DFT results

With PET-MAD-S 1.6+D3(BJ) (machine-learned potential), we obtain for In8Al2As8BiSb in Pm a formation energy from the elements of -0.3 eV per atom. Calculations on Mg5Pd4In4 in I4/m with PBEsol yield a formation energy from the elements of -0.4 eV per atom. With r2SCAN+SOC, we obtain for Ba3In2Ge4 in C2/m a formation energy from the elements of -0.6 eV per atom. Calculations on Cu4Si2Te3Se3 in P1 with PET-OMAD-S (machine-learned potential) yield a formation energy from the elements of -0.1 eV per atom. With MACE-MPA-0 (machine-learned potential), we obtain for Sn5GeSi6C4 in Fmm2 (remark: doubtful: it relaxed to a cell whose proportions differ from the given one's by over 8%) a formation energy from the elements of 0.5 eV per atom. With r²SCAN, we obtain for CrB-type HfAl in Cmcm a formation energy from the elements of -0.5 eV per atom. When it is measured, the formation enthalpy is -79.79 kJ/mol (direct synthesis calorimetry). With LDA, we obtain for Pt7Ag6 in R-3m (remark: doubtful: it includes the strain energy of another functional's geometry) a formation energy from the elements of 0.1 eV per atom. Calculations on MnFe4PdNi4 in P4mm with r²SCAN (remark: doubtful: it includes the strain energy of another functional's geometry) yield a formation energy from the elements of -0.1 eV per atom. With PBEsol, we obtain for SrCa3MgZn3 in Fmmm a formation energy from the elements of -0.1 eV per atom. Calculations on ZnHg2BiI3 in Pm with r²SCAN yield a formation energy from the elements of -0.4 eV per atom. Calculations on 1T-tantalum disulfide with vdW-DF-cx (remark: doubtful: it includes the strain energy of another functional's geometry) yield a formation energy from the elements of -1.2 eV per atom. When TaS2 (phase not stated) is measured, the formation enthalpy is -354 kJ/mol (298.15 K). With PET-MAD-S 1.6 (machine-learned potential), we obtain for In3Te2 in R-3m a formation energy from the elements of -0.3 eV per atom. Calculations on Co2Ni3Al2 in C2/m with PET-OMat-S (machine-learned potential) yield a formation energy from the elements of -0.3 eV per atom. With HSE06, we obtain for Zr2TiPt4Si4 in Immm a formation energy from the elements of -1.1 eV per atom. With r²SCAN, we obtain for Ag5Ga4 in I4/mmm a formation energy from the elements of 0.1 eV per atom. With LDA, we obtain for TiVNi2Si3Ge in C2/m (remark: doubtful: it includes the strain energy of another functional's geometry) a formation energy from the elements of -0.4 eV per atom.